Crystal  Symmetry  measured  Functional  Result
K₃SmGa₃B₁₂S₁₂I  P6₃22, No. 182  volume 21.05 Å³/atom (293 K, diffraction)  GGA-PBEsol  volume 21 Å^3/atom
NaAl₁₁O₁₇  P6₃/mmc, No. 194  band gap 6.0 eV (β-alumina)  r2SCAN0  calculated band-gap energy 7.8 eV
Ba2Cu3O4Cl2  I4/mmm  -  r2SCAN+D4  P-wave velocity 4.44 km/s; transverse sound speed c_T 2.37 km/s; Debye characteristic temperature 272 K
α-VIr  Cmmm  -  AM05  E_form -0.5 eV per atom
η-AuSn₄  Ccce, No. 68  a = 6.516 Å (298 K, Bond X-ray diffractometry, on the paper's own axes)  r2SCANh  a 6.540 angstrom; unit-cell edge length b 11.885 angstrom; cell parameter along the c axis 6.515 angstrom
MnSn2  I4/mcm  volume 20.13 Å³/atom (diffraction)  optB86b-vdW  volume 20 Å^3/atom
CsYZnSe₃  Cmcm, No. 63  a = 4.141, b = 15.815, c = 10.928 Å (153 K, diffraction, on the paper's own axes)  revPBE  a 4.232 angstrom; unit-cell edge length b 16.682 angstrom; cell parameter along the c axis 11.148 angstrom
Bi4Si3O12  I-43d  -  r2SCAN+D3  bulk modulus B_0 71 GPa
CsAg5Te3  P42/mnm  -  B3LYP  calculated band-gap energy 1.3 eV
Fe2As  P4/nmm  -  r²SCAN  orientation-averaged shear modulus G 31.9 GPa; polycrystalline Young's modulus E 87.6 GPa; isotropic Poisson ratio ν 0.372; stiffness matrix element C11 132 GPa; stiffness matrix element C12 85.6 GPa; stiffness matrix element C13 108 GPa
NaSb  P2₁/c, No. 14  formation enthalpy -66.2 kJ/mol (at 298 K)  GGA-PBE  E_form -0.3 eV per atom
Bi₁₂TiO₂₀  I23, No. 197  C11 112 GPa (295 K, piezoelectric resonance), C12 26 GPa (295 K, piezoelectric resonance)  HSEsol  orientation-averaged shear modulus G 34.3 GPa; polycrystalline Young's modulus E 87.3 GPa; isotropic Poisson ratio ν 0.275; stiffness matrix element C11 135 GPa; stiffness matrix element C12 29.3 GPa; stiffness matrix element C13 29.3 GPa